With AM05, we obtain for half-Heusler titanium nickel stannide a stiffness matrix element C33 of 247 GPa, a stiffness matrix element C44 of 71.5 GPa and a stiffness matrix element C66 of 71.5 GPa.
Calculations on cubic ZnTm in Pm3̄m with rVV10 yield a ΔHf of -0.36 eV per atom.
When LaSi2 (I41/amd) is measured, the band gap is 0 eV (a metal, no gap). Calculations on alpha-ThSi2-type LaSi2 in I41/amd with HSEsol yield a computed energy gap of 0.00 eV.
When Pd3Si (Pnma) is measured, a = 5.735, b = 7.555, c = 5.26 Å (diffraction, on the paper's own axes). With rev-vdW-DF2, we obtain for Fe3C-type Pd₃Si a length of lattice vector a of 5.784 Å, a length of lattice vector b of 7.592 Å and a c of 5.312 Å.
With SCAN, we obtain for Cs2TlAgBr6 in Fm-3m a ΔHf of -1.17 eV per atom.
Measurements on HoPO4 (I41/amd) find a highest zone-centre phonon of 1057 cm⁻¹ (Raman). Calculations on xenotime holmium(III) phosphate with DFT (r2SCAN) (remark: without LO-TO splitting) yield a highest-frequency Γ mode without LO–TO splitting of 1062 1/cm.
With DFT-PBEsol, we obtain for EuZn2P2 in P-3m1 a spin moment per Eu atom of 6.68 μB.
Experiment gives FeSb2S4 (Pnma) a formation enthalpy of -0.3793 eV/atom (298.15 K, critical compilation of equilibrium and calorimetric data). Calculations on berthierite (FeSb₂S₄) with optB88-vdW yield a ΔHf of -0.31 eV per atom.
With SCAN, we obtain for Ag2PdO2 in Immm a ΔHf of -0.33 eV per atom.
With DFT (r2SCAN), we obtain for GdCd4O(BO3)3 in Cm a length of lattice vector a of 7.934 Å, a length of lattice vector b of 15.711 Å, a c of 3.528 Å and an interaxial angle β of 100.12 °.
With PET-OMATPES (a learned potential that was trained on r2SCAN), at its own relaxed structure and not DFT's, we obtain for Heusler Rh2MnSn in Fm-3m a ΔHf of -0.63 eV per atom.
Experiment gives ZrRu (Pm-3m) a formation enthalpy of -137 kJ/mol (calorimetry). With r2SCAN0, we obtain for B2 ZrRu in Pm-3m a ΔHf of -0.99 eV per atom.
In experiments on CaF2 (Fm-3m), the smallest direct gap is 12.1 eV (far-UV reflectance). With DFT (r2SCAN), we obtain for α-calcium difluoride a computed smallest direct band-gap energy Eg,dir of 8.30 eV.
In experiments on P4S3 (Pnma), the volume is 24.29 Å³/atom (diffraction). With PBE0, we obtain for alpha-tetraphosphorus trisulfide in Pnma (remark: it relaxed far from the starting structure) a V/N of 32.9 Å³/atom.
Experimentally, AgCs2F4 (phase not stated) has an optical gap of 2.2 eV (charge-transfer absorption, optical absorption). Calculations on orthorhombic AgCs₂F₄ in Cmce (geometry optimized with r2SCAN) with B3LYP yield a computed energy gap of 2.54 eV.
Calculations on spherocobaltite (cobaltous carbonate) with r2SCAN+U yield a spin moment per Co atom of 2.64 μB.
Calculations on cubanite (Fe₂CuS₃) with revPBE+D3 (remark: D3 may have made this false; it relaxed far from the starting structure; in its own antiferromagnetic order) yield a net magnetization of 0.00 Bohr magnetons per atom.
Calculations on monoclinic protonated trititanate in C2/m with r2SCAN+D3 yield a ΔHf of -2.68 eV per atom.
Experimentally, Si (Fd-3m) has a = 5.43 Å (face-centred cubic). With optB86b-vdW, we obtain for elemental silicon-I a length of lattice vector a of 5.457 Å.
In experiments on Cu2MnAl (Fm-3m), the ordered moment is 3.7 μB (for Mn, 77 K, neutron diffraction). With RPBE, we obtain for Cu2MnAl Heusler alloy in Fm-3m a spin moment per Mn atom of 3.49 μB.
Calculations on olivine-type Mg₂GeSe₄ with DFT (r2SCAN) yield a length of lattice vector a of 13.490 Å, a length of lattice vector b of 7.844 Å and a c of 6.335 Å.
Calculations on scheelite strontium tungsten oxide in I4₁/a with r2SCAN+D4 (remark: the highest of several in any direction) yield an ωLO(q → 0) of 906 1/cm.
When Cs2SO4 (Pnma) is measured, the formation enthalpy is -349.8 kcal/mol (298 K). Calculations on orthorhombic cesium sulphate with vdW-DF-cx yield a ΔHf of -1.99 eV per atom.
Calculations on spinel Cr₂ZnSe₄ with DFT (r2SCAN) yield an energy required to separate the solid into free neutral atoms of 3.52 eV per atom.
Measurements on GaRh (Pm-3m) find a volume of 13.55 Å³/atom (diffraction). Calculations on B2 GaRh in Pm3̄m with HSEsol yield a V/N of 13.2 Å³/atom.
In the lab, GaS (P63/mmc) shows a static permittivity of 8.63 (average over crystal directions). With BLYP, we obtain for hexagonal gallium monosulfide (remark: it relaxed far from the starting structure) a low-frequency dielectric constant of 5.5.
Experimentally, Ti2CS (P63/mmc) has a longitudinal speed of sound of 8.2 km/s (hexagonal 211 MAX phase, ceramic, 300 K, ultrasonic echo-pulse), a transverse speed of sound of 5200 m/s, or 5.2 km/s (polycrystal) and a Debye temperature of 611 K (211 MAX phase, calorimetric). With DFT-PBE, we obtain for hexagonal Ti₂CS in P6₃/mmc a longitudinal acoustic velocity (vL) of 8.78 km/s, a transverse sound speed cT of 5.36 km/s and a ΘD of 758 K.
Experiment gives VOCl (Pmmn) a formation enthalpy of -607 kJ/mol, or -2.1 eV/atom (298 K). With vdW-DF-cx, we obtain for orthorhombic vanadium oxymonochloride in Pmmn a ΔHf of -1.94 eV per atom.
In the lab, PtS2 (P-3m1) shows a cohesive energy of 4.25 eV per atom (heats of formation). With RPA, we obtain for 1T-platinum disulphide (geometry from r2SCAN plus rVV10 nonlocal correlation) an energy required to separate the solid into free neutral atoms of 4.05 eV per atom.
In the lab, Bi4Pb7Se13 (C2/m) shows a = 13.991, b = 4.262, c = 23.432 Å (300 K, on the paper's own axes). Calculations on monoclinic Bi₄Pb₇Se₁₃ in C2/m with r2SCAN0 yield a length of lattice vector a of 14.150 Å, a length of lattice vector b of 4.238 Å, a c of 23.886 Å and an interaxial angle β of 96.79 °.
With DFT (r2SCAN), we obtain for K2Mg(CO3)2 in R-3m a stiffness matrix element C33 of 64.8 GPa, a stiffness matrix element C44 of 9.8 GPa and a stiffness matrix element C66 of 62.7 GPa.
In experiments on BiB3O6 (C2), the bulk modulus is 38 GPa (high-pressure powder XRD). Calculations on alpha-BiB3O6 in C2 with PBE0, Reuss's bound, as under hydrostatic pressure yield a bulk modulus of 32 GPa.